DFT results

| compound | space group | case | method | remark | result | experiment |
|---|---|---|---|---|---|---|
| Li2BaSiS4 | I-42m, #121 | - | an estimate of Ce³⁺'s light (r2SCAN+U ΔSCF and a learned potential's force constants, scaled to measurement) | - | est. Ce(III) 5d-to-4f transition energy in emission 3.14 eV | - |
| CsK5Mg6F18 | Cmcm, #63 | - | r2SCAN+rVV10 | - | shear modulus μ 44 GPa; modulus of elasticity 109 GPa | - |
| Tl2Nb4O11 | C2, #5 | - | DFT-HSE06 | - | theoretical minimum direct band gap 3.03 eV; theoretical band gap with SOC 2.98 eV | - |
| Mn2Sc2O7 | Fd-3m | - | DFT-r2SCAN | - | bulk elastic modulus 230 GPa | - |
| W10Mo5Tc3SnBi | Amm2 | no spin | r2SCAN+rVV10 | - | mean atomic volume 17 Å3/atom | - |
| Ba2AgRuO6 | C2/m | - | DFT-r2SCAN | - | theoretical minimum direct band gap 0.30 eV | - |
| CsCuSnS3 | Pm | - | r2SCAN+rVV10 | - | magnetic moment per atom 0.0 μB/atom | - |
| W2MoZn | P4/nmm, #129 | - | DFT-r2SCAN | - | E_form 0.1 eV atom⁻¹ | - |
| Mn15TcN16 | Im-3m, #229 | - | DFT-r2SCAN | - | shear modulus μ 123 GPa; modulus of elasticity 311 GPa | - |
| Li2Ni4O5 | P6_3mc, #186 | - | r2SCAN+U+rVV10 | - | dominant facet family's share of the equilibrium crystal shape (ECS) area 77 %; elongation of the Wulff polyhedron 1 | - |
| (0001)-oriented La2ZrBe4 surface | R-3m, #166 | - | r2SCAN+rVV10 | - | γ_surf 0.8 J m-2 | - |
| NdBeB2ON3 | P31c, #159 | - | DFT-r2SCAN | - | shear modulus μ 116 GPa; modulus of elasticity 294 GPa | - |
| Li2MnTiO4 | P4_122, #91 | - | r2SCANh | - | largest local moment 4.12 μ_B; net magnetization 0.00 T; lowest energy among non-FM spin configurations, referenced to FM -45 meV per magnetic atom | - |
| Cu3MnS4 | P-43m, #215 | neutral copper vacancy defect (v_{Cu}), Cu-rich conditions | DFT-r2SCAN | - | energy of formation 1.2 eV | - |
| PbS | P-1 | - | r2SCAN+rVV10 | - | E_form -0.6 eV atom⁻¹ | PbS (Fm-3m): formation enthalpy = -98 kJ/mol (give or take 0.023, at 298 K, by oxide melt solution calorimetry) |
| Y3Pt4Al7 | C2/m | (100) surface | DFT-r2SCAN | - | γ_surf 1.5 J m-2 | - |
| (102)-oriented ordered OsGe0.5Si0.5 surface | P2_1, #4 | - | DFT-r2SCAN | - | γ_surf 2.1 J m-2 | - |
| LuGa2 | Imma, #74 | - | DFT-r2SCAN | - | D_calc 9.20 g/cc; cohesive energy 3.97 eV atom⁻¹; density of states at the Fermi level 0.427 per eV per atom | - |
| Cr2VBO6 | Pna2_1, #33 | - | DFT-HSE06 | - | theoretical E_gap 3.1 eV | - |
| LiSr3YMg7N8 | P3m1 | - | DFT-r2SCAN | - | magnetic moment per atom 0.0 μB/atom | - |
| Ag2CoGeO4 | Pc, #7 | - | r2SCAN+U | the magnetic order is undecided | magnetic moment per atom 0.0 μB/atom | - |
| Co4Al3Ge | Im-3m | - | DFT-r2SCAN | - | mean atomic volume 11 Å3/atom | - |
| MgPd2Sn | I4/mmm, #139 | - | DFT-r2SCAN | - | bulk elastic modulus 125 GPa | - |
| PbTa2O7 | C2/c | - | DFT-r2SCAN | - | E_form -2.5 eV atom⁻¹ | - |
| Ba2Zr2Al7Bi | P-3m1, #164 | - | DFT-r2SCAN | - | magnetic moment per atom 0.0 μB/atom | - |
| BaFe4Sb12 | Im-3, #204 | - | DFT-r2SCAN | - | D_calc 7.63 g/cc; signed distance to the hull of all other phases (positive above) 49 meV atom⁻¹; cohesive energy 3.13 eV atom⁻¹; density of states at the Fermi level 0.33 per eV per atom | - |
| MnGa4 | Im-3m, #229 | - | DFT-r2SCAN | - | largest local moment 1.90 μ_B; net magnetization 0.00 T; magnitude of the spin polarization at the Fermi level 0.00 %; lowest energy among non-FM spin configurations, referenced to FM -148 meV per magnetic atom | ordered moment = 0.8 μB (for Mn, at 1.5 K, by neutron powder diffraction, on a polycrystal) |
| TiPd3 | P63/mmc | (10-13) surface | DFT (LDA) | - | vacuum work function 4.9 eV | - |
| ScOF | P42/m | - | DFT-HSE06 | - | theoretical minimum direct band gap 6.74 eV | - |
| (11-20)-oriented RbCuAu4 surface | P-6m2, #187 | - | DFT-r2SCAN | - | vacuum work function 4.1 eV | - |
| (3-1-21)-oriented ScAl3Te6 surface | P-31c, #163 | - | r2SCAN+rVV10 | - | E_vac − E_VBM 5.7 eV | - |
| ScAlGe3O9 | P-1 | (10-3) surface | DFT-r2SCAN | - | γ_surf 1.1 J m-2 | - |